DFT results

| Crystal | Symmetry | Case | Functional | Result | expt. |
|---|---|---|---|---|---|
| diamond cubic Si | Fd-3m | (001) surface, 5.5 Å film, hydrogen-capped | HSE06@PBE | calculated smallest direct gap 2.748 eV | bulk Si (Fd-3m): smallest direct gap 3.29 eV (single crystal, 300 K, low-field Schottky-barrier electroreflectance) |
| gallium(II) sulfide (GaS) | P63mc, hexagonal | two-dimensional (2D) nanosheet, number of layers: 3 | DFT (LDA) | cleavage energy 0.17 J/m² | - |
| calcium metavanadate (CaV2O6) | C2/m, monoclinic | (110) surface, 13.8 Å thick | DFT-PBE | mean distance to the nearest neighbour 1.770 Å; distance between the film's outermost nuclei 12.92 Å; shortest distance between two atoms 1.636 Å | - |
| SnSi5 | P3m1 | Mg substituting for Si (site 2 of 5), 1 in 20 | MACE-MPA-0 (machine-learned potential) | substitution energy 0.90 eV | - |